First-principles data

Ir$_{2}$CrAl (space group I4/mmm, tetragonal) | DFT (r2SCAN) | unscreened Drude ħω_p 3.05 eV | lowest plasmon energy 21.38 eV | absorptance averaged over the solar spectrum in the opaque limit 43 % | VLT (10 nm film) 14 % | ⟨ε$_{2}$^inter⟩ (800–2500 nm) 25
Ti$_{4}$WAu$_{3}$ (space group P4/mmm, tetragonal) | DFT (r2SCAN) | unscreened Drude ħω_p 4.09 eV | minimum unscreened plasma energy over polarizations 2.89 eV | lowest plasmon energy 12.80 eV | absorptance averaged over the solar spectrum in the opaque limit 42 % | VLT (10 nm film) 24 % | spectral width of the indefinite-permittivity range 0.00 eV
Mg2Ir5GeB2 (space group P4/mbm) | DFT (r2SCAN) | unscreened Drude ħω_p 3.88 eV | absorptance averaged over the solar spectrum in the opaque limit 50 % | VLT (10 nm film) 27 % | ⟨ε$_{2}$^inter⟩ (800–2500 nm) 24
La$_{2}$Ir$_{4}$Ga$_{3}$Al (space group P$\bar{4}$m2, tetragonal) | DFT (r2SCAN) | unscreened Drude ħω_p 3.79 eV | minimum unscreened plasma energy over polarizations 3.30 eV | lowest plasmon energy 14.14 eV | absorptance averaged over the solar spectrum in the opaque limit 43 % | VLT (10 nm film) 20 % | spectral width of the indefinite-permittivity range 0.00 eV
DyMg$_{2}$Cu$_{9}$ (space group P6$_{3}$/mmc, hexagonal) | DFT (r2SCAN) | unscreened Drude ħω_p 4.54 eV | minimum unscreened plasma energy over polarizations 3.59 eV | lowest plasmon energy 10.09 eV | Q$_{LSP}$ (−ε′/ε″) at 633 nm 1.6 | absorptance averaged over the solar spectrum in the opaque limit 22 % | VLT (10 nm film) 38 %
NbVMoFe (space group F$\bar{4}$3m, cubic) | DFT (r2SCAN) | unscreened Drude ħω_p 4.91 eV | lowest plasmon energy 10.40 eV | Q$_{LSP}$ (−ε′/ε″) at 633 nm 0.01 | absorptance averaged over the solar spectrum in the opaque limit 36 % | VLT (10 nm film) 15 % | ⟨ε$_{2}$^inter⟩ (800–2500 nm) 54
Ca$_{3}$Ga$_{11}$ (space group Immm, orthorhombic) | DFT (r2SCAN) | unscreened Drude ħω_p 5.26 eV | minimum unscreened plasma energy over polarizations 4.37 eV | lowest plasmon energy 13.41 eV | Q$_{LSP}$ (−ε′/ε″) at 633 nm 0.20 | absorptance averaged over the solar spectrum in the opaque limit 31 % | VLT (10 nm film) 15 %
AgAu (space group Pmma, orthorhombic) | DFT (r2SCAN) | unscreened Drude ħω_p 8.21 eV | minimum unscreened plasma energy over polarizations 7.91 eV | Q$_{LSP}$ (−ε′/ε″) at 633 nm 4.3 | absorptance averaged over the solar spectrum in the opaque limit 17 % | VLT (10 nm film) 56 % | spectral width of the indefinite-permittivity range 0.00 eV [measured: Au0.5Ag0.5 (alloy, Fm-3m): plasma energy = 9.02 eV (film, Drude term of a Drude plus two-critical-point model)]
Zr5Nb (space group P-62m) | DFT (r2SCAN) | unscreened Drude ħω_p 3.15 eV | minimum unscreened plasma energy over polarizations 3.01 eV | lowest plasmon energy 9.77 eV | Q$_{LSP}$ (−ε′/ε″) at 633 nm 0.22 | absorptance averaged over the solar spectrum in the opaque limit 35 % | VLT (10 nm film) 15 %
ZrPtZn$_{5}$ (space group P4/mmm, tetragonal) | DFT (r2SCAN) | unscreened Drude ħω_p 4.93 eV | minimum unscreened plasma energy over polarizations 4.72 eV | lowest plasmon energy 14.45 eV | Q$_{LSP}$ (−ε′/ε″) at 633 nm 0.03 | absorptance averaged over the solar spectrum in the opaque limit 44 % | VLT (10 nm film) 34 %
ZrPdCuAl (space group P6$_{3}$mc, hexagonal) | DFT (r2SCAN) | unscreened Drude ħω_p 3.42 eV | minimum unscreened plasma energy over polarizations 2.54 eV | lowest plasmon energy 14.01 eV | absorptance averaged over the solar spectrum in the opaque limit 49 % | VLT (10 nm film) 24 % | spectral width of the indefinite-permittivity range 0.00 eV
SrNbNiAs2 (space group #119) | DFT (r2SCAN) | unscreened Drude ħω_p 2.36 eV | minimum unscreened plasma energy over polarizations 1.82 eV | lowest plasmon energy 15.86 eV | absorptance averaged over the solar spectrum in the opaque limit 60 % | VLT (10 nm film) 29 % | spectral width of the indefinite-permittivity range 0.00 eV
Pd$_{5}$AuSe$_{8}$ (space group F$\bar{4}$3m, cubic) | DFT (r2SCAN) | unscreened Drude ħω_p 2.74 eV | lowest plasmon energy 18.31 eV | Q$_{LSP}$ (−ε′/ε″) at 633 nm 0.07 | absorptance averaged over the solar spectrum in the opaque limit 44 % | VLT (10 nm film) 26 % | ⟨ε$_{2}$^inter⟩ (800–2500 nm) 31
Rh$_{2}$FeSi (space group P4/mmm, tetragonal) | DFT (r2SCAN) | unscreened Drude ħω_p 5.72 eV | minimum unscreened plasma energy over polarizations 5.36 eV | lowest plasmon energy 21.71 eV | absorptance averaged over the solar spectrum in the opaque limit 44 % | VLT (10 nm film) 26 % | spectral width of the indefinite-permittivity range 0.00 eV
SrCa3Sn12 (space group P4/mmm) | DFT (r2SCAN) | unscreened Drude ħω_p 4.86 eV | lowest plasmon energy 13.16 eV | Q$_{LSP}$ (−ε′/ε″) at 633 nm 1.6 | absorptance averaged over the solar spectrum in the opaque limit 17 % | VLT (10 nm film) 18 % | spectral width of the indefinite-permittivity range 0.00 eV
Zr7Pt3 (space group P63mc) | DFT (r2SCAN) | unscreened Drude ħω_p 1.43 eV | minimum unscreened plasma energy over polarizations 1.35 eV | lowest plasmon energy 14.86 eV | Q$_{LSP}$ (−ε′/ε″) at 633 nm 0.17 | absorptance averaged over the solar spectrum in the opaque limit 40 % | VLT (10 nm film) 24 %